According to DFT-PBE, GeTiCSn (Pmm2) has a volume of 19.7 Å³/atom. At the DFT-PBEsol level, Ti3HfO8 (Cm) ((010) in-plane biaxial strain of +2.4%) shows a volume of 12.8 Å³/atom. At the PBE+D3(BJ) level, Bi2SbSe3 (P3m1) ((0001) in-plane biaxial strain of +1%) shows a volume of 28.6 Å³/atom. According to DFT-r2SCAN, Zn3CdS2Te2 (Cmm2) ((010) in-plane biaxial strain of -1%) has a volume of 25.0 Å³/atom. At the revPBE level, carbon (C) (R-3) shows a volume of 5.7 Å³/atom. Measurements on C (Fd-3m) find a volume of 5.67 Å³/atom (303 K, diffraction). According to DFT-PBE, PbSi3CGe3 (R3m) has a volume of 20.6 Å³/atom. At the MACE-MPA-0 (machine-learned potential) level, Li8IrO6 (P63cm) shows a volume of 10.0 Å³/atom. At the DFT-PBE level, TaZrC2 (R-3m) shows a volume of 12.1 Å³/atom. According to Buckingham (force field), anatase TiO2 (I41/amd) (-0.5% uniaxial strain along [110]) has a volume of 11.3 Å³/atom. Measurements on unstrained TiO2 (I41/amd) find a volume of 11.36 Å³/atom (diffraction). At the PBE+D3(BJ) level, NbH5 (I4/m) shows a volume of 5.7 Å³/atom. According to revPBE, Bi3La5 (P63/mcm) has a volume of 35.8 Å³/atom. According to PBE+D3(BJ), GaAlSe2Te (R3m) has a volume of 22.8 Å³/atom. At the PET-OMAD-S (machine-learned potential) level, Nb2HfCN2 (P3m1) shows a volume of 11.0 Å³/atom. At the MACE-MPA-0 (machine-learned potential) level, ScSi2NbO8 (I-4m2) ((110) in-plane biaxial strain of -2.4%) shows a volume of 10.6 Å³/atom. According to DFT-PBEsol, Hf2Ba2P3Cl3 (P-6m2) has a volume of 23.8 Å³/atom. According to PET-OMat-S (machine-learned potential), HgZnS2 (P3m1) has a volume of 23.4 Å³/atom. At the DFT-PBEsol level, Pd4Ni2Si3 (Amm2) shows a volume of 12.9 Å³/atom. At the DFT-PBEsol level, In4As3Sb (Amm2) shows a volume of 29.8 Å³/atom. At the PET-OMat-S+D3(BJ) (machine-learned potential) level, Al2AsSb (P3m1) shows a volume of 25.9 Å³/atom. At the DFT-PBE level, GaInSbAs (Pmm2) shows a volume of 29.8 Å³/atom. At the MACE-MPA-0 (machine-learned potential) level, PtNi3Al4 (P4/mmm) (+1.6% biaxial strain in the (001) plane) shows a volume of 12.7 Å³/atom. According to DFT-PBE, HfZrNi6B (P4mm) has a volume of 12.4 Å³/atom. At the PET-OMat-S (machine-learned potential) level, Sn3Ag2Au3Pd4 (P-3m1) ((11-20) in-plane biaxial strain of +2.4%) shows a volume of 18.5 Å³/atom. According to DFT-PBE, Mg2SSe (P3m1) has a volume of 24.9 Å³/atom. According to DFT-PBE, Ga4Na (I4/mmm) ((001) in-plane biaxial strain of -3.6%) has a volume of 19.9 Å³/atom. In experiments on unstrained Ga4Na (I4/mmm), the volume is 19.96 Å³/atom (diffraction). At the MEAM (force field) level, L10 CuNi shows a volume of 11.4 Å³/atom. According to MACE-MPA-0 (machine-learned potential), In4GaP2As3 (R3m) (+0.5% biaxial strain in the (11-20) plane) has a volume of 27.6 Å³/atom. According to DFT-PBEsol, Nb5TaN6 (Pmm2) ((100) in-plane biaxial strain of +0.5%) has a volume of 10.7 Å³/atom. At the DFT-PBEsol level, zinc-blende boron monophosphide (F-43m) shows a volume of 11.6 Å³/atom. In the lab, it shows a volume of 11.77 Å³/atom (diffraction). According to MACE-MPA-0 (machine-learned potential), Sn2CGe (R3m) (+2% axial strain in the [1-100] direction) has a volume of 22.4 Å³/atom. At the PET-OMat-S (machine-learned potential) level, Cd2ZnS3 (I-4m2) (-3% biaxial strain in the (001) plane) shows a volume of 23.5 Å³/atom. At the DFT-PBEsol level, GeSi7C8 (Cm) shows a volume of 10.5 Å³/atom.